DFT results

According to DFT-PBEsol, MgZnO$_2$ (space group Ima2) (uniaxially strained by +2.25% along [010]) has a volume of 11.9 Å³/atom. According to PBE+U, MnV$_2$P$_2$O$_{10}$ (space group Fdd2) has a volume of 11.2 Å³/atom. According to DFT-PBE, HfZr$_3$O$_8$ (space group P$\bar{4}$m2) (+0.75% (001) biaxial strain) has a volume of 11.6 Å³/atom. According to SevenNet-l3i5 (machine-learned potential), Al8C5 (space group R-3m) has a volume of 13.1 Å³/atom. At the PET-MAD-S 1.6 (machine-learned potential) level, Sr$_2$TiNbO$_6$ (space group P4/mmm) (+1.5% (001) biaxial strain) shows a volume of 12.9 Å³/atom. At the PET-MAD-S 1.6 (machine-learned potential) level, AuInO$_2$ (space group R$\bar{3}$m) (uniaxially strained by -3% along [11$\bar{2}$0]) shows a volume of 14.6 Å³/atom. According to MACE-MPA-0 (machine-learned potential), Pd3Ir3GeSi2 (space group P-6) has a volume of 14.5 Å³/atom. According to DFT (r2SCAN), CaAl$_2$ZrO$_6$ (space group P4/mmm) has a volume of 9.7 Å³/atom. According to DFT (LDA), Pb4SSe2Te (space group Pm) has a volume of 28.2 Å³/atom. According to PET-OMat-S (machine-learned potential), Pt$_3$NiGe$_2$Si$_2$ (space group Pm) (+1.2% (001) biaxial strain) has a volume of 15.5 Å³/atom. At the SevenNet-l3i5 (machine-learned potential) level, NbSiC$_2$ (space group P$\bar{4}$m2) shows a volume of 12.4 Å³/atom. At the MACE-MPA-0 (machine-learned potential) level, Mn$_2$SnMoO$_7$ (space group Cm) (-1% (001) biaxial strain) (remark: doubtful: it relaxed to a cell whose proportions differ from the given one's by over 8%) shows a volume of 14.8 Å³/atom. According to DFT (LDA), Mg$_2$CdZn$_5$O$_8$ (space group Cm) (-1% (001) biaxial strain) has a volume of 11.8 Å³/atom. At the PBE+D3(BJ) level, NbMo$_2$TaS$_8$ (space group P$\bar{6}$m2) shows a volume of 18.0 Å³/atom. At the PET-OMat-S (machine-learned potential) level, K$_4$ZnP$_2$ (space group R$\bar{3}$m) shows a volume of 35.0 Å³/atom. As measured, it has a volume of 34.53 Å³/atom (diffraction). At the PBE+D3(BJ) level, PNbC$_2$ (space group P6$_3$mc) (under 1 GPa) shows a volume of 11.4 Å³/atom. According to GFN1-xTB (tight binding), trinickel silicide (space group Pm$\bar{3}$m) (+2% (001) biaxial strain) has a volume of 12.9 Å³/atom. According to DFT-PBE, Cd4SeTe3 (space group R3m) has a volume of 34.6 Å³/atom. According to DFT (r2SCAN), Zn2SiO4 (space group I-42d) (+0.75% biaxial strain in the (001) plane) has a volume of 11.4 Å³/atom. Experimentally, unstrained Zn2SiO4 (R-3) has a volume of 12.46 Å³/atom (diffraction). At the MACE-MPA-0 (machine-learned potential) level, bismuth nickel oxide (space group R3c) (+0.8% (0001) biaxial strain) (remark: doubtful: it relaxed to a cell whose proportions differ from the given one's by over 8%) shows a volume of 12.8 Å³/atom. According to DFT-PBE, beta-plumbic oxide (uniaxially strained by -3% along [001]) has a volume of 14.8 Å³/atom. Experiment gives unstrained PbO2 (P42/mnm) a volume of 13.88 Å³/atom (diffraction). At the DFT-PBEsol level, NaZn$_2$Al$_2$ (space group I4/mmm) shows a volume of 18.7 Å³/atom. At the PET-OMAD-S (machine-learned potential) level, Cd$_3$B$_2$Sn$_3$C$_2$ (space group P$\bar{6}$m2) shows a volume of 17.5 Å³/atom. According to MACE-MPA-0 (machine-learned potential), Ga2O2Se (space group I4/mmm) has a volume of 13.9 Å³/atom. According to PET-MAD-S 1.6 (machine-learned potential), Ru$_2$HgSi (space group P4/mmm) (uniaxially strained by -1.2% along [110]) has a volume of 14.5 Å³/atom. At the GFN1-xTB (tight binding) level, SnGe2Si (space group Cm) (-3% uniaxial strain along [100]) shows a volume of 25.2 Å³/atom. According to DFT-PBEsol, TlYGe$_2$N$_4$ (space group I$\bar{4}$) has a volume of 14.3 Å³/atom. According to DFT-PBEsol, monoclinic tungstia (space group P2$_1$/c) (+2.4% (100) biaxial strain) has a volume of 14.2 Å³/atom. As measured, unstrained WO3 (P21/c) has a volume of 13.22 Å³/atom (diffraction). At the DFT-PBE level, Ho2Ni7CdP3 (space group I-4m2) shows a volume of 14.2 Å³/atom. According to DFT-PBE, Sc$_3$InGaN$_5$ (space group R3m) has a volume of 11.5 Å³/atom. According to DFT-PBEsol, ZrCuHg$_2$ (space group F$\bar{4}$3m) (+3% (001) biaxial strain) has a volume of 18.4 Å³/atom. Experimentally, unstrained ZrCuHg2 (F-43m) has a volume of 21.07 Å³/atom (diffraction). According to DFT-PBE, YScInN$_3$ (space group P3m1) (+1.5% (0001) biaxial strain) has a volume of 13.4 Å³/atom.